First-principles data

compound, space group, case, measured, functional, mean atomic volume [Å^3/atom]
trigonal NbSSe3W, "P3m1, #156", at 8 GPa, -, rVV10, 19
orthorhombic Ta-Nb-Mo-Pt compound TaNb3Mo3Pt, "Pmmm, #47", -, -, HSE06, 16
trigonal GeHfS6Zr, "P3m1, #156", -, -, r2SCAN+rVV10, 22
rhombohedral Cd2Mg3S2Te3, "R3m, #160", -, -, PET-OMAD-S+D3(BJ) (machine-learned potential), 28
tetragonal silver uranium oxide Ag3UO4, "I4/mmm, #139", -, -, MACE-MPA-0 (machine-learned potential), 15
tetragonal cobalt hafnium germanide Co2HfGe2, "I4/mmm, #139", -, -, r2SCAN, 14
IrWO5, Amm2, -, -, LDA, 13
orthorhombic ScNbO4 (scandium niobate), "Cmc2_1, #36", "biaxial ε∥ = +2.4%, (001) plane", -, HSE06, 13
orthorhombic potassium indium bromide KIn2Br3, "Immm, #71", -, -, PET-OMat-S (machine-learned potential), 38
hexagonal indium gold oxide InAuO2, "P6_3/mmc, #194", -, -, PBEsol, 15
SnS2, Pbcn, -, -, HISS+SOC, 22
trigonal O6SbTeTl, "P312, #149", "biaxial ε∥ = +2%, (0001) plane", -, MACE-MPA-0 (machine-learned potential), 18
orthorhombic Cd2HgSeTe2, "Imm2, #44", -, -, PET-OMAD-S (machine-learned potential), 32
orthorhombic BiO3Sb, "Pna2_1, #33", [100] axis strained uniaxially by -1.5%, -, SevenNet-0 (machine-learned potential), 18
rhombohedral GaIn4P2Sb3, "R3m, #160", "biaxial ε∥ = +0.8%, (0001) plane", -, PBE0-1/3, 30
rhombohedral ordered Cs1.5Li1.5As, "R-3m, #166", -, -, r2SCAN+D3(BJ)-ATM, 33
Ta2CN, P3m1, -, -, r2SCAN+rVV10, 13
GaAl3SbAs3, R3m, -1.2% uniaxial strain along [1-100], -, HSE06, 24
monoclinic Ag2AsK2PRb2, "Pm, #6", -, -, N12, 30
trigonal Al3InP2Sb2, "P3m1, #156", [1-100] axis strained uniaxially by +0.5%, -, PET-MAD-S 1.6 (machine-learned potential), 26
MgAl2Se4, I-42m, +1.5% biaxial strain in the (001) plane, -, r2SCAN, 26
rhombohedral potassium sodium bismuth bromide KNa2BiBr6, "R3, #146", "biaxial ε∥ = +0.8%, (0001) plane", -, HISS, 34
monoclinic Ru-Pt-Al compound Ru2PtAl3, "P2/m, #10", -, -, r2SCAN-L, 14
tetragonal ordered Cd0.25Zn0.75Te, "P-4m2, #115", -, -, PBEsol, 29
NbNiSi, P4/nmm, -, -, HSE06, 13
cubic SiF4 (silicon tetrafluoride), "I-43m, #217", at 6 GPa, -, PET-OMat-S+D3(BJ) (machine-learned potential), 12
MgPd5As, P4/mmm, -, -, HSE06, 16
monoclinic cesium silver aluminum fluoride CsAgAlF6, "C2, #5", -, CsAgAlF6 (Pnma): volume = 15.37 Å³/atom (diffraction), PBEsol, 18
orthorhombic Sr-Pt-Sn compound Sr2Pt2Sn, "Immm, #71", -, -, rev-vdW-DF2, 26
trigonal mercury tin selenide HgSnSe, "P3m1, #156", -, -, optPBE-vdW, 32
rhombohedral BaZrO3 (barium zirconate), "R-3c, #167", -, BaZrO3 (Pm-3m): volume = 14.73 Å³/atom (diffraction), MS-PBEl, 15
tetragonal Ru-Cu compound RuCu8, "I4/mmm, #139", -, -, N12, 12